Computed values

CsYS2 in R-3m
functional: AK13
conduction-band effective mass: 0.79 m_e

Ir2Pd2SbAs in P4mm
functional: vdW-DF-cx
near-Fermi-level density of states (DOS, window half-width ≈ 0.2 eV): 0.148 states/eV per atom

C10H6N2O4 in P-1
functional: HSE06+D3(BJ)
computed smallest valence-to-conduction band gap at the same k-point: 3.039 eV

Co5Cu3 in Pmm2
functional: PET-OMat-S (machine-learned potential)
atomic volume: 11.2 Å³ per atom

Bi2InS4I in C2/m, +1.5% biaxial strain in the (001) plane
functional: HSE
computed E_gap: 2.03 eV

IrCoCu2Al6 in P-3m1, P-3m1 order with 0% unlike pairs
functional: GGA-PBEsol
near-Fermi-level density of states (DOS, window half-width ≈ 0.4 eV): 0.291 states/eV per atom
total energy with respect to the P3m1-ordered phase: -1.472 meV per atom

Ta2CrFeRu2 in C2/m, +4.5% uniaxial strain along [100], other dimensions held
functional: r²SCAN
average distance from each atom to its closest neighbor: 2.619 Å
minimum first-shell coordination distance d_min of Ta: 2.895 Å
longest Ta–neighbour distance in the first coordination sphere: 3.122 Å

NiAgAs in F-43m
functional: AM05
near-Fermi-level density of states (DOS, window half-width ≈ 0.2 eV): 0.620 states/eV per atom
mean carrier speed at the Fermi energy: 5.928 10⁵ m/s

cobalt oxyfluoride in P4_12_12, spins parallel
functional: mTASK
magnetic moment per atom: 1.33 μB/atom

NaNi2In2 in C2/m, on the lattice of SrNi2In2
functional: PBEsol+SOC
near-Fermi-level density of states (DOS, window half-width ≈ 0.2 eV): 0.597 states/eV per atom

Ni3Pd2CuSn2 in Pm, on the lattice of Ni3Au2CuSn2
functional: HSE
computed E_gap: 0.00 eV

Ta2AlC MAX phase in P63/mmc
functional: HSE
E_f: -0.67 eV per atom

Sr3Zn4Si2 in C2/m, +0.75% biaxial strain in the (001) plane
functional: r²SCAN
atomic volume: 24.5 Å³ per atom

Ba4BiI5 in Immm
functional: evGW@r2SCAN
remark: doubtful: the differences between the cells may be largely numerical noise or rounding
computed E_gap: 2.78 eV

nickel monosilicide in Pmmn
functional: r²SCAN
lattice parameter a: 2.969 Å
cell parameter along the b axis: 3.266 Å
lattice constant c: 4.668 Å
ρ: 6.368 g/cm^3
average distance from each atom to its closest neighbor: 2.333 Å
minimum first-shell coordination distance d_min of Si: 2.333 Å
measured: a = 3.021 Å (synchrotron powder XRD, on the paper's own axes); NiSi (B31 (MnP type), Pnma): density = 5.86 g/cm³

Mo2InGaO8 in Imm2, +3% shear strain between [001] and [010]
functional: r²SCAN
magnetic moment per atom: 0.17 μB/atom

TaMo15 in Pm-3m
functional: HSE
atomic volume: 15.5 Å³ per atom

tetragonal bilayer strontium ruthenate, +1.8% shear strain between [110] and [001]
functional: GGA-PBEsol
near-Fermi-level density of states (DOS, window half-width ≈ 0.4 eV): 0.472 states/eV per atom
spin polarization around the Fermi energy: -14.22 %
largest single-site spin moment (m_max): 0.995 μ_B
energy relative to the unstrained structure: 0.821 meV per atom
shear component of the stress tensor: 1.142 GPa

In3AlP3As in Pmm2, on the lattice of Ga3AlP3As
functional: TASK
computed E_gap: 1.96 eV

wolframite-type nickel tungstate, spins parallel
functional: r²SCAN
atomic volume: 10.6 Å³ per atom
measured: NiWO4 (P2/c): volume = 10.65 Å³/atom (diffraction)

zirconium tin carbide in P6_3/mmc, on the lattice of Zr2GeC
functional: MACE-MPA-0 (machine-learned potential)
elastic tensor component C44: 141.6 GPa
Poisson's ratio from the Hill-averaged bulk and shear moduli: 0.310
polycrystalline longitudinal elastic wave velocity vl: 7.031 km s⁻¹
transverse acoustic velocity vT in polycrystalline form: 3.690 km s⁻¹
θD^el: 482.8 K

ScTlS2 in R-3m
functional: r²SCAN
remark: without LO-TO splitting
highest phonon wavenumber at q = 0 (without LO–TO splitting): 313 cm⁻¹

C12H10As2Te2 in P1
functional: rVV10
remark: doubtful: it relaxed to a cell whose proportions differ from the given one's by over 8%
E_f: 0.16 eV per atom

Y4TiSb5 in I4/m
functional: GGA-PBEsol
computed E_gap: 0.00 eV